Calculated properties

| Crystal | Space group | Case | Method | Remark | Result | expt. |
|---|---|---|---|---|---|---|
| SrAlGaB2O7 | R3, No. 146 | - | WC | - | mean electron effective mass 0.56 m_e | - |
| YLuH4S4Cl2 | Pm, No. 6 | - | BEEF-vdW | - | energy of mixing from LuH2S2Cl and YH2S2Cl in the P21/m structure 0.629 meV/atom | - |
| Cd3Zn2Se2Te3 | Imm2 | -2% biaxial strain in the (010) plane | DFT-r2SCAN | without LO-TO splitting | highest zone-center phonon frequency 199 cm-1 | - |
| CuAu-ordered copper indium sulfide | P-4m2, No. 115 | - | HISS | - | mean electron effective mass 0.18 m_e | CuInS2 (I-42d): electron mass = 0.16 m_e |